First-principles data

Crystal & Symmetry & Case & Theory & Remark & Result & expt. \\
\hline
HfGeO4 & Cmmm & - & DFT-PBEsol & - & formation enthalpy -2.6 eV per atom & - \\
Sc$_2$Cu$_2$Ga & P4/mbm, No. 127 & uniaxial strain ∥ [110]: -1.2% & DFT-PBEsol & - & atomic volume 16 Å^3/atom & - \\
In$_5$Ga$_3$Te$_4$Se$_4$ & P3m1, No. 156 & - & HSE06+D3 & - & atomic volume 31 Å^3/atom & - \\
MnNi2Bi & P4/mmm & - & DFT-r2SCAN & - & volumetric mass density 10.56 g cm⁻³; average nearest-neighbor distance ⟨d$_{NN}$⟩ 2.721 Å; a-axis lattice constant 4.084 Å; unit-cell parameter c 3.595 Å; average distance from the Bi site to its 12 nearest neighbors 2.776 Å & - \\
C$_5$N$_4$ & R3c, No. 161 & P = 1 GPa & DD-r²SCANH & - & calculated minimum direct band gap 9.610 eV & - \\
CsSrBi & P4/nmm, No. 129 & P = 1 GPa & DFT-r2SCAN & - & m$_e$* 0.20 m0 & - \\
Cu$_3$FeSe$_2$S$_2$ & Cmm2, No. 35 & - & DFT-PBEsol & - & calculated band gap 0.0 eV & - \\
MgTaCo$_2$ & Fm$\bar{3}$m, No. 225 & - & PET-OMat-S (machine-learned potential) & - & G$_H$ 78.19 GPa; VRH-averaged elastic modulus E 202.7 GPa; stiffness matrix element C11 246.2 GPa; stiffness matrix element C12 125.1 GPa; stiffness matrix element C44 92.78 GPa; polycrystalline Poisson's ratio ν (Hill average) 0.296 & - \\
ZrZnPbAl & Pmmm, No. 47 & - & DFT-PBEsol & - & volumetric mass density 8.426 g cm⁻³; average nearest-neighbor distance ⟨d$_{NN}$⟩ 2.938 Å; a-axis lattice constant 4.146 Å; length of lattice vector b 4.163 Å; unit-cell parameter c 4.461 Å; average distance from the Pb site to its 12 nearest neighbors 3.011 Å & - \\
Ti3Ir2NiIn2Si & Amm2 & Pm order with 55% unlike pairs & SevenNet-0 (machine-learned potential) & - & formation enthalpy -0.6 eV per atom & - \\
RhPd & I4$_1$/amd, No. 141 & uniaxial strain ∥ [001]: +2% & DFT-PBEsol & - & atomic volume 14 Å^3/atom & - \\
KTlCl$_4$ & I4$_1$/a, No. 88 & +3% isotropic strain within the (100) plane & DFT-PBEsol & - & atomic volume 31 Å^3/atom & unstrained KTlCl4 (I41/a): volume = 30.33 Å³/atom (diffraction) \\
BiSbSe3 & Cc & - & DFT-HSE06 & - & calculated band gap 0.6 eV & - \\
Ti$_2$SiMoC$_4$ & C2/m, No. 12 & - & DFT-r2SCAN & - & bulk modulus 277 GPa & - \\
Lu$_4$SnSiS$_2$ & I$\bar{4}$m2, No. 119 & - & DFT (LDA) & - & average DOS within approximately ±0.2 eV of the Fermi level 0.235 states/eV per atom & - \\
Mg$_3$La$_4$Ag & P4/mmm, No. 123 & - & AM05 & - & average DOS within approximately ±0.2 eV of the Fermi level 1.041 states/eV per atom & - \\
CaSnSeO$_6$ & P312, No. 149 & - & TASK & - & hole effective mass m$_h$* harmonically averaged over directions 4.059 m0 & - \\
Ta$_3$Ti$_2$W$_3$ & Immm, No. 71 & uniaxial strain ∥ [001]: -0.8% & DFT-r2SCAN & - & atomic volume 17 Å^3/atom & - \\
LaZn$_2$GaAl & Imm2, No. 44 & P = 2 GPa & DFT-r2SCAN & - & atomic volume 19 Å^3/atom & - \\
SnSb$_2$O$_6$ & C2/c, No. 15 & -2.4% isotropic strain within the (001) plane & DFT-HSE06 & - & calculated minimum direct band gap 0.511 eV & - \\
paratellurite (tellurium dioxide) & - & - & DD-RSH-CAM & - & energy at which optical absorption first reaches 10 per micrometre 5.060 eV; R(589 nm) 13.73 %; index of refraction at 589 nm 2.178; Im(ñ) at 589 nm 0.000; index of refraction at 193 nm 2.602; Im(ñ) at 193 nm 1.322 & refractive index = 2.26 (at 633 nm) \\
Na$_2$TlPS$_4$ & I$\bar{4}$2m, No. 121 & - & DFT-r2SCAN & - & atomic volume 25 Å^3/atom & - \\
ordered Hf$_{1.5}$Ti$_{0.5}$Cu & Amm2, No. 38 & - & rVV10 & doubtful: it includes the strain energy of another functional's geometry & formation enthalpy -0.1 eV per atom & - \\
In$_3$Al$_4$AsBi$_6$ & R3m, No. 160 & - & PET-OMat-S+D3(BJ) (machine-learned potential) & - & atomic volume 33 Å^3/atom & - \\